Calculated properties

We ran PET-OMat-S (machine-learned potential) on the (112̄0) surface plane of TaSi₂C₂Sn in P3m1 (9.3 Å thin film) and found that its surface energy is 1.53 J/m².
We ran LDA on Se substituting for N (site 2 of 2) in δ-MoN in P63mc (4.17% Se) and found that its density of states within about 0.4 eV of the Fermi level is 0.413 states/eV per atom.
When PdIr₂PtGe₂Si₂ in Pm is calculated with PBEsol, the density of states within about 0.4 eV of the Fermi level is 0.182 states/eV per atom and the energy of mixing from PtPd3Ge2Si2 and PtIr3Ge2Si2 in the Pm structure is -26.11 meV/atom.
We ran r2SCAN on the (112̄0) surface plane of O3-FeNaO₂ (9.2 Å thin film) (remark: not the ground state) and found that its largest spin moment on one atom is 3.887 μB.
When a neutral O vacancy (next to 3 Cd and 1 Zn) in CdZn2O3 in P3m1 (24-atom cell) is calculated with PBE, the mean outward shift of the defect site's first shell of neighbours is -0.144 Å and the largest shift of a host atom is 0.272 Å.
We ran r2SCAN on HfV3O8 in Pmmm (remark: doubtful: it includes the strain energy of another functional's geometry) and found that its formation energy is -2.87 eV per atom.
We ran PET-OMat-S (machine-learned potential) on the (101̄0) surface plane of ZrSiC₂ in P6₃mc (14.2 Å thin film) and found that its surface energy is 0.61 J/m².
We ran rev-vdW-DF2 on the Ga_Si defect (next to 2 Nb, 6 Si and 4 Ta) in TaNbSi₂ in Pmm2 (doped with 25% gallium) and found that its density of states within about 0.4 eV of the Fermi level is 0.424 states/eV per atom.
When NbTaLiNaO₆ in R3 is calculated with PBEsol, the volume is 11.3 Å³ per atom.
We ran PBEsol on the V_Pt⁰ defect in PtRu in P6̄m2 (calculated in a cell of 36 atoms) and found that its density of states within about 0.4 eV of the Fermi level is 1.351 states/eV per atom.
We ran PBE+D3(BJ) on a sheet of NbWMo2S8 in Pm (2 layers) and found that its density of states within about 0.2 eV of the Fermi level is 0.316 states/eV per atom.
We ran PBE+U on the (1 0 0) surface plane of Zn₂Mg₃O₅ in C2/m (8.6 Å thin film) (remark: doubtful: it includes the strain energy of another functional's geometry) and found that its surface energy is 2.55 J/m².
We ran PBE on the (1 0 0) surface plane of AlYLiSi₂ in Imm2 (6.0 Å thin film) and found that its work function is 3.82 eV.
We ran PBEsol on Sb substituting for Te in Hg3Te2Br2 in I213 (1 in 8) (remark: doubtful) and found that its net spin moment of the cell is 0.997 μB.
We ran TPSS on AlGa₂PSb₂ in P3m1 and found that its density of states within about 0.4 eV of the Fermi level is 0.053 states/eV per atom.
When the (111) surface of Ni3Si in Pm-3m (4.0 Å film) is calculated with PBE, the density of states within about 0.2 eV of the Fermi level is 1.170 states/eV per atom.
When the (0 1 0) surface plane of InSn in C2/m (10.1 Å thin film) is calculated with r2SCAN, the density of states within about 0.2 eV of the Fermi level is 0.485 states/eV per atom.
We ran RPBE on the (110) surface of rock-salt ScN in Fm-3m (6.4 Å film) (remark: doubtful: it includes the strain energy of another functional's geometry) and found that its surface energy is 2.27 J/m².
We ran PBEsol on a neutral Zr vacancy in HfZrO4 in Pc (24-atom cell) and found that its calculated gap between filled and empty levels is 0.000 eV.
When Ga2BaH2 (P-3m1) is measured, a = 4.529, c = 4.899 Å. We ran r2SCAN on Ga₂BaH₂ in P3̄m1 and found that its lattice constant a is 4.514 Å and its lattice constant c is 4.957 Å.
As measured, NaCl (Fm-3m) has a bulk modulus of 24 GPa (300 K). When rock-salt NaCl in Fm3̄m is calculated with PBEsol, the bulk modulus is 27 GPa.
We ran PBE on a vanadium dopant on a W site (site 2 of 3) in MoWN₂ in P3m1 (doped with 11.1% vanadium) and found that its density of states within about 0.4 eV of the Fermi level is 0.709 states/eV per atom.
In the lab, SiC (hexagonal, P63mc) shows a mean surface energy of 3 J/m². When the (1 0 0) surface plane of SiC in Pmma (7.5 Å thin film) is calculated with non-SCC DFTB (tight binding), the surface energy is 1.10 J/m².
When the Cᵢ⁰ defect in Si₇C in P4̄3m (in the silicon-rich limit, using a cell of 32 atoms) is calculated with PET-OMAD-S (machine-learned potential), the formation energy is 0.60 eV.